Computed values

compound & space group & system & functional & remark & result & measured \\
\hline
Sr$_3$Ga$_3$Si$_2$SbO$_{14}$ & P321 & - & GGA-PBEsol & - & median ħω of optical transitions 10.13 eV & - \\
HfZrSeO$_5$ & Pm & -1.5% uniaxial strain along [010] & r2SCAN50 & - & computed minimum direct band gap 4.323 eV & - \\
CsRb$_2$RhO$_4$ & I$\bar{4}$m2 & -2% uniaxial strain along [001] & r²SCAN & - & net magnetization 0.25 μ_B/atom & - \\
Cr$_5$B$_3$ & I4/mcm & +1.5% biaxial strain in the (001) plane & optB86b-vdW & - & average DOS within approximately ±0.4 eV of the Fermi level 0.847 states/eV per atom & - \\
V$_2$ZrCo$_3$ & P4/mmm & - & PBEsol+DMFT & - & maximum PM-phase persistent d-shell moment 0.721 μ_B; highest instantaneous on-site magnetic moment of the d electrons 1.883 μ_B; quasiparticle mass enhancement 1/Z 1.757 & - \\
antiperovskite Sc$_3$InN & Pm$\bar{3}$m & +1% uniaxial strain along [001] & MACE-MPA-0 (machine-learned potential) & - & cell volume per atom 18.0 Å^3/atom & unstrained Sc3InN (Pm-3m): volume 17.60 Å³/atom (diffraction) \\
LaCoAs & I4$_1$md & on the lattice of LaPtAs & HSE & - & net magnetization 0.33 μ_B/atom & - \\
Ni$_6$ZnGe & P$\bar{6}$m2 & - & r²SCAN & - & net magnetization 0.22 μ_B/atom & - \\
CrPtPdNi & P2/m & - & SevenNet-l3i5 (machine-learned potential) & - & cell volume per atom 13.6 Å^3/atom & - \\
PtPd$_3$ & Cmmm & - & MS0 & - & average DOS within approximately ±0.2 eV of the Fermi level 1.747 states/eV per atom; Fermi-surface average of v$_F$ 2.968 10⁵ m/s & - \\
ScAu$_6$Zn & P4/mmm & on the lattice of TiAu6Zn & MGGAC & - & average DOS within approximately ±0.2 eV of the Fermi level 0.489 states/eV per atom & - \\
C$_6$H$_8$B$_2$O$_4$ & P$\bar{1}$ & -1.2% biaxial strain in the (010) plane & HSE06+D3 & doubtful & hole effective mass (harmonic mean over directions) 1.600 m₀ & - \\